Computed values

Crystal & Symmetry & Method & Result & experimental value \\
\hline
chalcopyrite LiGaTe2 & I-42d & HSE06 & calculated least direct gap 2.58 eV; calculated band gap with spin-orbit coupling 2.22 eV & band gap = 2.41 eV, band gap = 2.31 eV (chalcopyrite) \\
BaLa2Sc2O7 & P42/mnm & HSE06 & calculated least direct gap 5.36 eV; density 5.88 g/cm³; energy above competing phases -20 meV/atom & - \\
SnGe2O6 & C2/c & HSE06 & calculated least direct gap 4.33 eV & - \\
MgZn3S4 & P-43m & HSEsol & calculated least direct gap 3.50 eV; density 3.61 g/cm³; energy above competing phases 26 meV/atom & Zn0.75Mg0.25S (alloy, P63mc): band gap = 3.95 eV (film, 300 K, optical transmission) \\
Janus SnSeS & P3m1 & HSE06 & calculated least direct gap 2.19 eV; calculated band gap with spin-orbit coupling 1.48 eV & SnSeS (alloy, P-3m1): band gap = 1.59 eV (nanostructure, diffuse reflectance) \\
ScInTe3 & R3m & HSE06 & calculated least direct gap 1.31 eV & - \\
Zn2SeS & I-42d & r2SCAN & calculated least direct gap 2.22 eV & - \\
CrBrCl2 & C2/m & HSE06 & calculated least direct gap 3.49 eV & - \\
Cd2MnI6 & P-31m & r2SCAN+U+rVV10 & calculated least direct gap 2.73 eV & - \\
K2MgGeSe4 & I-42m & HSE06 & calculated least direct gap 2.97 eV; calculated band gap with spin-orbit coupling 2.80 eV & - \\
Na6CeO5 & Cmcm & HSE06 & calculated least direct gap 3.88 eV; calculated band gap with spin-orbit coupling 3.80 eV & - \\
CaVSi2O6 & C2/c & r2SCAN+U & calculated least direct gap 2.52 eV & - \\
TaWO5 & P-1 & HSE06 & calculated least direct gap 1.36 eV & - \\
K2TeCl6 & P21/c & HSE06 & calculated least direct gap 3.63 eV & - \\
chalcopyrite ZnSiAs2 & - & HSE06+D3 & calculated least direct gap 1.70 eV; density 4.86 g/cm³; energy above competing phases -101 meV/atom & smallest direct gap = 2.13 eV (chalcopyrite, 298 K), density = 4.72 g/cm³ (X-ray) \\
Ag2ZnSiTe4 & I-4 & HSE06+D3 & calculated least direct gap 1.73 eV; calculated band gap with spin-orbit coupling 1.52 eV; density 5.98 g/cm³; energy above competing phases 5 meV/atom & - \\